Computed values

Formula & Space group & Theory & Volume [Å³/atom] & experiment \\
\hline
LaGa2Si2 & R-3m, #166 & r2SCAN meta-GGA & 22 & - \\
PrPt3B & P4mm, #99 & DFT (PBE) & 17 & volume 16.15 Å³/atom (diffraction) \\
Ni3O4 & Cmmm, #65 & HSE06 hybrid DFT & 10 & - \\
K2CoMnO4 & P4mm, #99 & r2SCAN meta-GGA & 14 & - \\
ZnNiTcO4 & Imm2, #44 & r²SCAN+U & 11 & - \\
CsAuO2 & Pmma & r²SCANh & 26 & - \\
Hf2ReCu & Fm-3m, #225 & r2SCAN meta-GGA & 17 & - \\
LiAgGa2Te4 & I-4, #82 & r²SCAN+rVV10 & 30 & - \\
Li2CdTi3O8 & R-3m & r2SCAN meta-GGA & 12 & - \\
ThSiI & P-3m1, #164 & optB86b-vdW & 29 & - \\
Rb2LiAlF6 & P-3m1, #164 & r2SCAN meta-GGA & 15 & - \\
Ca3P3N7 & C2221, #20 & r2SCAN meta-GGA & 12 & - \\
Sc4SiTe2 & I4/mcm & DFT (PBE) & 23 & - \\
CaSiF6 & R-3, #148 & r²SCAN0 & 14 & - \\
rock-salt SnAs & Fm-3m, #225 & DFT (PBE) & 24 & - \\
Lu2SnBr8 & P2, #3 & optB86b-vdW & 33 & - \\